DFT results

When In$_6$AlAs$_4$Sb$_3$ (Imm2, orthorhombic) (+1% isotropic strain within the (001) plane) is calculated with DFT (LDA), the lattice constant a is 4.413 Å, the lattice constant b is 4.428 Å, the lattice constant c is 42.36 Å, the density is 5.540 g/cm³, the mean distance to the nearest neighbour is 2.653 Å and the shortest distance from In to its first shell of neighbours is 2.639 Å.
We ran DFT-r2SCAN on cubic sodium tungstate (remark: doubtful: it includes the strain energy of another functional's geometry) and found that its formation energy is -2.34 eV/atom. In the lab, Na2WO4 (Fd-3m) shows a formation enthalpy of -1543.9 kJ/mol, or -2.2859 eV/atom.
When Hf2Ge2PI (P4mm) is calculated with PET-OMat-S (machine-learned potential), the volume is 20.1 Å³/atom.
When CaLa$_2$Se$_4$ (I$\bar{4}$2d, tetragonal) is calculated with DFT-r2SCAN, the density is 5.658 g/cm³, the mean distance to the nearest neighbour is 3.003 Å, the lattice constant a is 9.034 Å, the lattice constant c is 9.118 Å and the mean distance from the Se site to its 9 nearest neighbours is 3.257 Å.
We ran WC on Pb$_3$Hg$_3$S$_2$Se$_4$ (P4mm, tetragonal) and found that its volume is 25.1 Å³/atom.
We ran DFT-HSE06 on a free-standing 2D crystal of PbSnGeTe$_4$ and found that its theoretical band gap is 0.00 eV.
When B$_2$AlSb$_3$ (Imm2, orthorhombic) is calculated with DFT-PBE (remark: doubtful: the gap is so narrow that the bands may be inverted), the electron effective mass is 0.29 m_e.
When Li$_4$AsH (I4$_1$/a, tetragonal) (uniaxially strained by -2.25% along [001]) is calculated with AM05, the electron effective mass is 0.31 m_e.
When InAl2Bi3 (P3m1) is calculated with DFT-r2SCAN (remark: without LO-TO splitting), the highest zone-center phonon is 291 cm-1.
We ran r2SCAN+D3(BJ) on Mo$_2$SSe$_3$ (Pmn2$_1$, orthorhombic) (-1.6% isotropic strain within the (001) plane) (remark: doubtful) and found that its electron effective mass is 0.53 m_e.
When Na3As-type lithium phosphide is calculated with DFT-PBE, the volume is 14.6 Å³/atom. Measurements on Li3P (P63/mmc) find a volume of 14.63 Å³/atom (167 K, diffraction).
We ran DFT-PBE on iron platinum (P$\bar{6}$m2, hexagonal) and found that its magnetic moment is 1.57 μB/atom. As measured, FePt (L1_0, P4/mmm) has a saturation moment per atom of 1.7 μB (approximate value, magnetometry).
We ran DFT-r2SCAN on a free-standing 2D crystal of Ge$_2$SbScSe$_5$ (strained +2% along both in-plane axes) (remark: doubtful) and found that its electron affinity is 4.35 eV.
When SrSc2HfO6 (Imm2) (+1.5% biaxial strain in the (001) plane) is calculated with r2SCAN+rVV10, the hole mass (harmonic mean over directions) is 1.318 m_e, the energy relative to the unstrained cell is 4.035 meV/atom and the mean in-plane stress, positive in tension is 3.346 GPa.
We ran PET-OMat-S (machine-learned potential) on Ge5Si7 (P3m1) and found that its shear modulus (Hill average) is 52.10 GPa, its Young's modulus (Hill average) is 125.9 GPa, its elastic constant C11 is 145.4 GPa, its elastic constant C12 is 40.52 GPa, its elastic constant C13 is 26.75 GPa and its elastic constant C33 is 167.4 GPa.
We ran DFT-PBE on Pb$_2$Zn$_2$SeTe$_3$ (R3m, rhombohedral) and found that its density is 5.819 g/cm³, its mean distance to the nearest neighbour is 2.796 Å, its lattice constant a is 4.429 Å, its lattice constant c is 50.76 Å and its mean distance from the Pb site to its 4 nearest neighbours is 3.081 Å.
When Ga$_4$N$_3$P (P$\bar{6}$m2, hexagonal) is calculated with r2SCAN+D3(BJ), the density is 4.137 g/cm³, the mean distance to the nearest neighbour is 1.964 Å, the lattice constant a is 3.402 Å, the lattice constant c is 14.09 Å and the mean distance from the Ga site to its 3 nearest neighbours is 1.964 Å.
We ran DFT-r2SCAN on fluorite-type nickel disilicide and found that its density of states within about 0.2 eV of the Fermi level is 0.271 states/eV per atom and its mean Fermi velocity is 6.653 10⁵ m/s.
We ran DFT-r2SCAN on Sc3GaAl2N6 (Amm2) (-2.4% biaxial strain in the (100) plane) and found that its electron effective mass is 0.63 m_e.
We ran DFT-PBE on rutile germanium dioxide (+0.5% isotropic strain within the (001) plane) and found that its energy relative to the unstrained cell is 0.406 meV/atom and its mean in-plane stress, positive in tension is 1.597 GPa.
We ran DFT (LDA) on Sc2Ge2Se2S3 (P3m1) (-1% biaxial strain in the (0001) plane) and found that its volume is 20.2 Å³/atom.
When PbVGe$_2$ (P4/mmm, tetragonal) is calculated with PET-OMat-S (machine-learned potential), the volume is 24.5 Å³/atom.
When ScAlN2 (R-3m) (+1% uniaxial strain along [11-20]) is calculated with DFT-PBEsol (remark: without LO-TO splitting), the highest zone-center phonon is 677 cm-1.
When In$_4$GaP$_3$Sb$_2$ (R3m, rhombohedral) (+1.5% isotropic strain within the (0001) plane) is calculated with DFT-PBEsol, the energy relative to the unstrained cell is 4.039 meV/atom and the mean in-plane stress, positive in tension is 1.546 GPa.
When a sheet of Hf3TiS8 (+1% biaxial strain in its plane) is calculated with HSE06+D3(BJ), the electron affinity is 5.29 eV.
We ran PET-OMat-S (machine-learned potential) on HfZrNi$_6$ (P$\bar{6}$m2, hexagonal) and found that its volume is 13.0 Å³/atom.
We ran DFT (LDA) on Cu$_2$TaCo$_3$ (Cm, monoclinic) and found that its magnetic moment is 0.33 μB/atom.
When Sr2ZrPbO6 (P4/mmm) is calculated with SevenNet-0 (machine-learned potential), the volume is 15.2 Å³/atom.
We ran HSE03 on ScGaAl$_2$O$_6$ (R32, rhombohedral) (R32 atomic arrangement with 25% mixed pairs) and found that its theoretical band gap is 5.71 eV.
When Al3NP2 (P3m1) is calculated with B3LYP, the theoretical smallest direct gap is 1.461 eV.
When silica (P6$_2$22, hexagonal) (+1.5% isotropic strain within the (10$\bar{1}$0) plane) is calculated with DFT-PBEsol, the theoretical smallest direct gap is 5.619 eV. Experiment gives unstrained SiO2 (P42/mnm) an optical gap of 8.75 eV (single crystal, 290 K, optical absorption threshold).
When a sheet of BiTeI is calculated with DFT-PBEsol (remark: doubtful), the electron affinity is 4.38 eV.